Calculated properties

tetragonal HfMo2WN2 (P4mm, tetragonal) was studied in GGA-PBEsol, where its cell volume per atom equals 12 Å³/atom.
Within LDA, an ultrathin sheet of Zr2Se3Te is found to have an average DOS within approximately ±0.2 eV of the Fermi level of 0.199 states/eV per atom.
Experiment gives Ag2O (Pn-3m) a band gap of 1.46 eV (p-type). cubic silver oxide (Pn-3m, cubic) (under uniaxial strain of +0.75% in the [110] direction) was studied in GGA-PBE (remark: doubtful: so small a gap may close between the k-points), where its calculated Eg equals 0.1 eV.
monoclinic Y2GeSiO7 (Cm, monoclinic) was studied in MACE-MPA-0+D3(BJ) (machine-learned potential) (remark: without LO-TO splitting), where its ω_max(Γ) equals 969 1/cm.
Within WC, trigonal MgZn5Se3Te3 (P3m1, trigonal) is found to have an electron effective mass of 0.10 m₀.
Within PBEsol+U, tetragonal Sr2HfZrO6 (I4/m, tetragonal) is found to have a calculated Eg of 3.8 eV.
hexagonal Hf3Co3Ge2Si (P-62m, hexagonal) was studied in PW91, where its average DOS within approximately ±0.2 eV of the Fermi level equals 0.670 states/eV per atom, its spin polarization around the Fermi energy equals 3.31 % and its largest on-site spin moment equals 0.193 μ_B.
tetragonal FeNi6Al (P4/mmm, tetragonal) was studied in GGA-PBE, where its net magnetic moment μ equals 0.7 μ_B/atom.
monoclinic Ge2Sb2SeTe4 (Cm, monoclinic) was studied in MACE-MPA-0 (machine-learned potential), where its lowest optical phonon frequency at Γ (imaginary shown as negative) equals -47.48 1/cm.
Within GGA-PBE, Ag3Cu3Sn2 (Amm2) (+0.5% uniaxial strain along [010]) is found to have a cell volume per atom of 17 Å³/atom.
tetragonal LaMn2Ge2C (P4/mmm, tetragonal) was studied in GGA-PBE, where its lattice constant a equals 3.981 Å, its lattice parameter c equals 5.620 Å, its D_calc equals 7.571 g/cc and its average nearest-neighbor distance equals 2.293 Å.
monoclinic Na3FeO3 (P21/c, monoclinic) was studied in r²SCAN, where its largest on-site spin moment equals 3.880 μ_B.
When As2S3 (P21/c) is measured, the formation enthalpy is -91.61 kJ/mol (298 K, fluorine bomb calorimetry). Within PBEsol+D3, As2S3 (C2/m) (remark: doubtful: it includes the strain energy of another functional's geometry) is found to have a formation energy from the elements of -0.3 eV atom⁻¹.
Hf4RuN5 (I4/mmm) was studied in LAK, where its average DOS within approximately ±0.2 eV of the Fermi level equals 0.220 states/eV per atom.
Cs2PbSnI6 (P4/m) was studied in PBE+D3(BJ) (remark: doubtful: it includes the strain energy of another functional's geometry), where its formation energy from the elements equals -1.3 eV atom⁻¹.
Within r²SCAN, an ultrathin sheet of SnPtS4 is found to have a calculated direct band gap of 1.994 eV.
Within GGA-PBEsol, orthorhombic IrNiSi2 (Pmn21, orthorhombic) is found to have a cell volume per atom of 13 Å³/atom.
monoclinic Pd3Zn3SnGe (Pm, monoclinic) (+3.6% (001) biaxial strain) was studied in GGA-PBEsol, where its cell volume per atom equals 16 Å³/atom.
Within PBE+U, monoclinic Na4Eu2SnAs4 (Cc, monoclinic) is found to have a net magnetic moment μ of 0.6 μ_B/atom.
Within PW91, monoclinic Zr2Ti2Hf3Si5 (C2, monoclinic) (6 GPa) is found to have an average DOS within approximately ±0.4 eV of the Fermi level of 0.686 states/eV per atom.
Within r²SCAN, LaB2O4Cl (P-1) (at 12 GPa) is found to have an electron effective mass of 1.81 m₀.
Within LDA, PtPdSi2 (Pmn21) (+2% biaxial strain in the (010) plane, other dimensions held) is found to have an average DOS within approximately ±0.2 eV of the Fermi level of 0.267 states/eV per atom, an energy difference ΔE with respect to the unstrained lattice of 14.72 meV atom⁻¹ and a mean in-plane stress (negative in compression) of 7.746 GPa.
trigonal zirconium ditelluride (ZrTe2) (P-3m1, trigonal) (in the RhTe2 lattice) was studied in vdW-DF (remark: doubtful: it relaxed to a cell whose proportions differ from the given one's by over 8%; without LO-TO splitting), where its ω_max(Γ) equals 231 1/cm.
HfZrO4 (Cmmm) was studied in SevenNet-0 (machine-learned potential), where its energy relative to the P-4m2 phase equals -17.86 meV atom⁻¹.